Computed values

monoclinic PtSSe3Ti (space group Pm), +1.5% (100) biaxial strain by r²SCAN+D3(BJ) -> calculated band gap 0.18 eV
orthorhombic BiCdGeP (space group I2_12_12_1) by AM05 -> energy of formation 0.11 eV/atom
GeF4 (space group I-43m) by r²SCAN+rVV10 -> volume 14.2 Å³/atom; vs measured: volume = 16.50 Å³/atom (diffraction)
InGaAlN3 (space group P3m1) by r2SCAN -> lattice constant a 3.263 Å, lattice constant c 8.082 Å, density 5.649 g/cm³, mean distance to the nearest neighbour 1.941 Å, shortest distance from In to its first shell of neighbours 2.086 Å, longest distance from In to its first shell of neighbours 2.186 Å